LuAs₀.₂₅V₀.₇₅O₄ in I4₁/amd, #141, configurationally random alloy by r²SCAN → V/N 12.7 Å^3/atom
Nb₃Te₀.₇₅Rh₀.₂₅ in Pm3̄n, #223, configurationally random alloy by r²SCAN → V/N 18.0 Å^3/atom
BaSr₂Zn₂Si₂ in R3̄m, #166 by r2SCAN+rVV10 → V/N 29.8 Å^3/atom
Sr₀.₅Ba₀.₅S₃ in P4̄2₁m, #113, configurationally random alloy by r2SCAN+rVV10 → V/N 23.4 Å^3/atom
AgBiS₂ in R3̄m, #166 by r²SCAN → V/N 22.2 Å^3/atom; vs observed: AgBiS2 (P-3m1): volume 22.79 Å³/atom (diffraction)
Zr₀.₁₁₄Hf₀.₈₈₆S₂ in P3̄m1, #164, configurationally random alloy by r2SCAN+rVV10 → V/N 22.4 Å^3/atom
Ta₂CTeSe in P3m1, #156 by r2SCAN+rVV10 → V/N 18.4 Å^3/atom
CoCuMnSn in Fm-3m, random alloy by r²SCAN → V/N 14.2 Å^3/atom